Within r2SCAN+rVV10, Cs3C8 in R-3m is found to have a crystal density of 2.52 g/cm³, a ΔE vs. competing phases of 21 meV/atom, a cohesive energy (E_coh) of 5.87 eV atom⁻¹ and an electronic DOS g(E_F) of 0.42 per eV per atom.
Within HSE06, Be2SiS2Cl4 in Ibam is found to have a calculated minimum vertical gap between the valence and conduction bands of 4.99 eV.
In the lab, FeCrO3 (alloy, R-3c) shows a band gap of 1.67 eV (diffuse reflectance at room temperature). Within r2SCAN+U, FeCrO3 in R32 is found to have a calculated band-gap energy of 2.05 eV.
Experimentally, VS (P63/mmc) has a volume of 14.21 Å³/atom (diffraction). Within r²SCAN, VS in Imm2 is found to have an average volume per atom of 17.4 A^3/atom.
Within r2SCAN+rVV10, CsNb16Si4Te16 in I4/m is found to have an average volume per atom of 28.3 A^3/atom.
Within r²SCAN, CuHf4S8 in Pmma is found to have an average volume per atom of 21.2 A^3/atom.
Within r²SCAN, La2WO6 (114) in I4_1/acd is found to have a surface energy σ of 0.72 J m-2.
Experiment gives TiRh (phase not stated) a density of 8.31 g/cm³. Within r²SCAN, L10 TiRh is found to have a crystal density of 8.50 g/cm³, a ΔE vs. competing phases of 24 meV/atom, a cohesive energy (E_coh) of 5.85 eV atom⁻¹ and an electronic DOS g(E_F) of 1.12 per eV per atom.
SnGeF6 in R-3 was studied in r²SCAN, where its crystal density equals 4.31 g/cm³ and its cohesive energy (E_coh) equals 4.10 eV atom⁻¹.
Within r²SCAN, Sr2InTaO6 in P2_1/c is found to have a crystal density of 7.01 g/cm³, a ΔE vs. competing phases of -42 meV/atom and a cohesive energy (E_coh) of 6.05 eV atom⁻¹.
The (010) surface of NaInGeO4 in Pnma (another cut) was studied in r²SCAN (remark: may be polar), where its surface energy σ equals 1.19 J m-2.
Within r²SCAN, Mg16Ti15OsO48 in R3 is found to have a crystal density of 4.20 g/cm³, a ΔE vs. competing phases of 32 meV/atom and a cohesive energy (E_coh) of 6.15 eV atom⁻¹.
Within r²SCAN, Pt2CuGa in I4/mmm is found to have a shear modulus μ of 68 GPa and an E-modulus of 184 GPa.
Ni2Sb in C2/m was studied in revTPSS, where its net magnetization equals 0.00 μB/atom.
Within r²SCAN, BaPtAs in P-6m2 is found to have a crystal density of 8.65 g/cm³, a ΔE vs. competing phases of 21 meV/atom, a cohesive energy (E_coh) of 4.66 eV atom⁻¹ and an electronic DOS g(E_F) of 0.55 per eV per atom.
Within r²SCAN, Al5Mo7N14 in Cmcm is found to have a formation energy per atom of -0.95 eV atom⁻¹.
InSbO4 in P21/c was studied in HSE06, where its calculated band-gap energy equals 2.81 eV.
α-Cs2MoO4 (001) was studied in r²SCAN, where its ionization energy equals 5.70 eV.
Within r²SCAN, ordered Mg2Ta0.75Nb0.25N3 in P1 is found to have a hydrogenic donor binding energy of 6.3 meV, an effective Bohr radius of a hydrogenic donor of 29.8 angstrom and a total (electronic + ionic) dielectric constant ε_0 for screening of a point charge of 38.4.
Within r²SCAN, Zr3GeO7 (100) in C2/c is found to have an ionization energy of 6.44 eV.
Within r2SCAN+rVV10, InHf2GeTe2 in P-3m1 is found to have an average volume per atom of 25.5 A^3/atom.
TaO(AsO4) in Pnma was studied in r²SCAN, where its calculated minimum vertical gap between the valence and conduction bands equals 3.69 eV.
Within r²SCAN, TiMoN2 in Pnma is found to have a calculated band-gap energy of 0.00 eV.
Mn3Fe7Ge6 in P-62m was studied in r²SCAN, where its highest magnetic moment on any atom equals 3.39 μB, its saturation magnetic polarisation J_s equals 1.46 T, its absolute spin polarisation at the Fermi level equals 38 % and its energetic preference for ferromagnetism over the lowest-lying alternative ordering equals 10 meV per magnetic atom.